Calculated properties

r2SCAN gives Ge$_{3}$Se$_{3}$SnTe [Amm2, no. 38] an absorption edge at α = 10 μm⁻¹ of 0.952 eV, a reflectance at 589 nm of 66.14 %, a 589 nm refractive index of 4.931, an extinction coefficient at 589 nm of 4.804, a 193 nm refractive index of 1.226 and an extinction coefficient at 193 nm of 1.891. PBEsol gives YScO4 [Cm] (remark: without LO-TO splitting) a highest Γ-point phonon frequency of 902 cm^-1. r2SCAN predicts that Ge3Si3N8 [R3] (+1.5% uniaxial strain along [0001]) has a total energy per atom referenced to zero strain of 3.307 meV per atom and an axial stress under uniaxial loading (tensile positive) of 6.824 GPa. rVV10 gives C$_{8}$H$_{5}$ClAs$_{4}$ [P$\bar{1}$, no. 2] an average volume per atom of 15 Å³/atom. HSE06 gives TiNb3W3Al [R3] (+1.5% uniaxial strain along [11-20], other dimensions held) a theoretical energy gap of 0.0 eV. r2SCAN predicts that AsIn$_{6}$N$_{4}$P [P3m1, no. 156] (ε$_{biax}$ = +2% in the (0001) plane, all other strains zero) (remark: doubtful) has a total energy per atom referenced to zero strain of 9.266 meV per atom. MS1 gives Co$_{5}$CrTi$_{6}$ [Cmmm, no. 65] (remark: doubtful: it includes the strain energy of another functional's geometry) an E$_{form}$ of -0.5 eV/atom. PBEsol predicts that PbZnSe2 [I-42d] (remark: doubtful: it relaxed to a cell whose proportions differ from the given one's by over 8%) has an average volume per atom of 26 Å³/atom. r2SCAN predicts that RhZn2Ga [P21/m] (-1% biaxial strain in the (001) plane) has a d$_{max}$ from Zn to its first coordination shell of 2.835 Å and an out-of-plane strain normal to (001) of 0.812 %. r2SCAN predicts that Ge$_{2}$Hf$_{3}$ [P4/mbm, no. 127] (at 5 GPa) has a relative change in volume ΔV/V$_{0}$ of -3.292 %. PBEsol predicts that RuTi3Al4 [P4/mmm] (on the lattice of RuCu3Al4) has a density of states N(E) averaged over approximately E$_{F}$ ± 0.2 eV of 0.821 states/eV per atom, an elastic stiffness constant C$_{11}$ of 373.7 GPa, an elastic stiffness constant C$_{12}$ of 93.52 GPa, an elastic stiffness constant C$_{13}$ of 256.2 GPa, an elastic stiffness constant C$_{33}$ of 235.7 GPa and an elastic stiffness constant C$_{44}$ of 147.1 GPa. r²SCAN+D3(BJ) predicts that C2H6S2 [P212121] (+4.5% shear strain between [100] and [010]) has an electron effective mass of 1.36 mₑ. HSE06 gives MnO$_{6}$Y$_{2}$Zn [C2/m, no. 12] (AFM, alternating (110) planes) a total magnetic moment per atom of 0.0 μB/atom. WC gives TiRh4Zn2Ge [P4/mmm] a theoretical energy gap of 0.0 eV. WC predicts that Na$_{3}$NiO$_{2}$ [P4$_{2}$/mnm, no. 136] (AFM, alternating (001) planes) (remark: doubtful: the average over energy may be far from the value at the Fermi level itself, and can even change the other way) has a density of states N(E) averaged over approximately E$_{F}$ ± 0.4 eV of 0.467 states/eV per atom. When CrGa (R-3m) is measured, the volume is 13.78 Å³/atom (diffraction). HSE06 gives CrGa [Fd$\bar{3}$m, no. 227] an average volume per atom of 16 Å³/atom. LDA predicts that Zr2NiAu [Pmc21] has a density of states N(E) averaged over approximately E$_{F}$ ± 0.2 eV of 0.988 states/eV per atom. LDA gives Hf2MnRh [P4/mmm] a density of states N(E) averaged over approximately E$_{F}$ ± 0.2 eV of 0.284 states/eV per atom. PET-OMat-S+D3(BJ) (machine-learned potential) gives CaH$_{6}$LuNa [P$\bar{6}$, no. 174] (-0.8% (11$\bar{2}$0) biaxial strain) a total energy per atom referenced to zero strain of 0.561 meV per atom and a ⟨σ$_{∥}$⟩ (tension positive) of -1.073 GPa. WC gives CuRuSr$_{2}$Zn$_{6}$ [C2/m, no. 12] a theoretical energy gap of 0.0 eV. r2SCAN gives Sb$_{2}$ZnZr$_{6}$ [P$\bar{6}$2m, no. 189] (at 3 GPa) a relative change in volume ΔV/V$_{0}$ of -2.452 %. r2SCAN predicts that Ag$_{5}$Cd$_{2}$ [P$\bar{1}$, no. 2] has a density of states N(E) averaged over approximately E$_{F}$ ± 0.2 eV of 0.281 states/eV per atom. SevenNet-0+D3(BJ) (machine-learned potential) predicts that Hf$_{3}$O$_{8}$Zr [Cc, no. 9] has an isotropic shear modulus μ (Hill approximation) of 83.84 GPa, an aggregate Young's modulus Y (VRH) of 219.5 GPa, a highest phonon frequency at q = 0 for the cell used in the calculation of 666.4 cm^-1, a total-energy difference E − E(ordered Pm) of 0.001 meV per atom, an isotropic Poisson ratio (VRH) of 0.309 and a longitudinal sound speed in the polycrystalline material of 5.388 km/s. r²SCAN+SOC gives tetragonal TaMoCo5Cu [P4/mmm, no. 123] a theoretical energy gap of 0.0 eV.